At the DFT-r2SCAN level, silver vanadium oxide (Ag₃V₄O₁₂) (C2/m) shows a cell volume per atom of 12.9 Å3/atom. Measurements on Na2Si2O5 (P21/c) find a volume of 12.80 Å³/atom (diffraction). According to DFT-r2SCAN, disodium disilicate (Na₂Si₂O₅) (Pbcn) has a cell volume per atom of 13.4 Å3/atom. When NbO(PO4) (Pnma) is measured, the volume is 14.25 Å³/atom (diffraction). At the DFT-r2SCAN level, beta-niobium oxide phosphate (Pnma) shows a cell volume per atom of 14.6 Å3/atom. According to DFT-r2SCAN, strontium tin fluoride (SrSnF₆) (R-3) has a cell volume per atom of 13.2 Å3/atom.